First-principles data

Compound, Space group, System, measured, Theory, Remark, Cell volume per atom [Å^3/atom]
LiAgPb2I6, R3, -, -, r2SCAN+SOC, -, 38.2
Ta3Nb5Pt2, Amm2, -, -, HSE06 hybrid DFT, -, 17.3
hafnium molybdenum germanide HfMoGe4, "C2/m, monoclinic", -, -, HSE06 hybrid DFT, -, 16.3
tetragonal scheelite BiVO4, -, -, BiVO4 (Pbcn): volume = 13.51 Å³/atom (diffraction), DFT-LDA, -, 12.4
Mn-In compound MnIn, "P4/mmm, tetragonal", -, -, HSE06 hybrid DFT, -, 20.4
Mn10PbSi, C2/m, -, -, HSE12s, doubtful: it relaxed to a cell whose proportions differ from the given one's by over 8%, 19.1
Al4NP2As, "Pmm2, orthorhombic", -, -, GFN1-xTB (tight binding), -, 18.9
α-GaN, -, -, volume = 11.52 Å³/atom (diffraction), PET-MAD-S 1.6 (machine-learned potential), -, 11.4
HgZn4SSe4, "R3m, rhombohedral", "(10-10) biaxial strain, ε = +1%", -, MACE-MPA-0 (machine-learned potential), -, 24.6
lithium beryllium antimonide LiBeSb, "P63mc, hexagonal", -, volume = 16.78 Å³/atom (diffraction), r2SCAN meta-GGA, -, 17.0
LiGeSb, P63mc, -, -, HISS, -, 24.2
Cu9Sn2Rh, Immm, -, -, r2SCAN meta-GGA, -, 13.4
spinel MgV2O4, Fd-3m, +1% biaxial strain in the (001) plane, unstrained MgV2O4 (Fd-3m): volume = 10.66 Å³/atom (diffraction), r2SCAN+D3(BJ)-ATM, not the ground state, 10.5
La-Zn-Cd compound La2ZnCd3, "P-6m2, hexagonal", -, -, HSE06 hybrid DFT, -, 26.3
Fe-Ru-Al compound Fe2RuAl3, "P4/mmm, tetragonal", -, -, GGA-PBEsol, -, 12.1
Mn-Sn compound MnSn2, "I4/mcm, tetragonal", -, "volume = 19.94 Å³/atom (157 K, diffraction)", PET-OMat-S (machine-learned potential), -, 19.4
CdZnHg2STe3, "Amm2, orthorhombic", -, -, PET-OMat-S (machine-learned potential), -, 32.2
barium strontium magnesium antimonide BaSrMgSb2, "Cmc21, orthorhombic", -, -, r2SCAN meta-GGA, -, 36.0
hafnium palladium nitride Hf2PdN, "R-3m, rhombohedral", -, -, TM, -, 15.0
Y4AsSb3, "Cmmm, orthorhombic", -, -, DFT-LDA, -, 26.6
MoSiGe, "P3212, trigonal", "(0001) biaxial strain, ε = +1.5%", -, HSE06 hybrid DFT, -, 14.3
SrAl, P63/mmc, -, -, MACE-MPA-0 (machine-learned potential), -, 36.7
Al2CO, "I-42d, tetragonal", uniaxial strain ∥ [100]: -1%, -, PET-OMAD-S (machine-learned potential), -, 11.2
Mn2FeAl3, P4/mmm, -, -, r2SCAN meta-GGA, doubtful: it relaxed to a cell whose proportions differ from the given one's by over 8%, 12.9